First-principles data

According to r2SCAN+rVV10, Si7C9 (Pmm2) has a volume of 13.3 Å³ per atom.

According to GGA-PBE, intermetallic Ti6V13Ga7 (R-3m) has a volume of 14.9 Å³ per atom.

According to GFN1-xTB (tight binding), WZrS3Se (P3m1) (remark: doubtful: it relaxed to a cell whose proportions differ from the given one's by over 8%) has a volume of 19.6 Å³ per atom.

At the PET-OMat-S (machine-learned potential) level, ordered Ga0.5In1.5O3 (Pm) ([100] axis strained uniaxially by +2%) shows a volume of 13.0 Å³ per atom.

According to LDA, BN (P-6m2) has a volume of 8.7 Å³ per atom. As measured, BN (F-43m) has a volume of 5.91 Å³/atom (diffraction).

According to SevenNet-0 (machine-learned potential), LiAsCr4O8 (Imm2) (remark: doubtful) has a volume of 11.1 Å³ per atom.

According to LDA, PtPb2 (P31m) has a volume of 24.2 Å³ per atom.

At the LCBOP (force field) level, lonsdaleite (C) (biaxially strained by +1.6% in the (0001) plane) shows a volume of 5.9 Å³ per atom. Experiment gives unstrained C (P63/mmc) a volume of 5.66 Å³/atom (diffraction).

According to r²SCAN, Pd2Si (palladium silicide) (P63/mmc) (at a pressure of 6 GPa) has a volume of 13.7 Å³ per atom. Experimentally, Pd2Si (P-62m) at ambient pressure has a volume of 13.94 Å³/atom (diffraction).

According to PBE+U, CsRb3V2F12 (cesium rubidium vanadium fluoride) (P-4m2) has a volume of 19.6 Å³ per atom.

At the GGA-PBE level, ordered InTe0.5S0.5 (Fmmm) shows a volume of 30.9 Å³ per atom.

At the GGA-PBEsol level, β-Sn (biaxially strained by -3% in the (001) plane) shows a volume of 25.6 Å³ per atom. As measured, unstrained Sn (I41/amd) has a volume of 27.06 Å³/atom (298 K, diffraction).

According to GGA-PBEsol, intermetallic AuCo2Sn (P-6m2) (antiferromagnetic order between adjacent (10-10) planes) has a volume of 16.1 Å³ per atom.

At the GGA-PBE level, D022 NbAl3 (I4/mmm) shows a volume of 16.0 Å³ per atom.

According to rev-vdW-DF2, Hf2S2SeTe (P3m1) (biaxially strained by -1.2% in the (0001) plane) has a volume of 24.3 Å³ per atom.

According to GGA-PBEsol, In2GaAlAs4 (indium gallium aluminum arsenide) (P3m1) has a volume of 26.1 Å³ per atom.

At the MACE-MPA-0 (machine-learned potential) level, intermetallic MnFeNi6 (Fm-3m) shows a volume of 11.3 Å³ per atom.

According to SevenNet-l3i5 (machine-learned potential), Mg8S7Se (P3m1) has a volume of 23.6 Å³ per atom.

At the GGA-PBEsol level, HfTiO4 (R-3m) shows a volume of 9.8 Å³ per atom.

At the GGA-PBEsol level, ordered Sn0.5Ge0.5Se (R-3m) shows a volume of 23.8 Å³ per atom.

According to GGA-PBEsol, InGaNAs (R3m) has a volume of 18.9 Å³ per atom.

At the GFN1-xTB (tight binding) level, Ge2SiC (P-6m2) (at a pressure of 1 GPa) shows a volume of 23.8 Å³ per atom.

According to rigid-ion Morse (force field), ordered Ge0.5Si0.5O2 (Cmmm) (biaxially strained by -1.5% in the (001) plane) has a volume of 8.7 Å³ per atom.

According to r2SCAN+D3(BJ), GaN5O14 (I-4) has a volume of 12.1 Å³ per atom. Measurements on GaN5O14 (C2) find a volume of 12.78 Å³/atom (173 K, diffraction).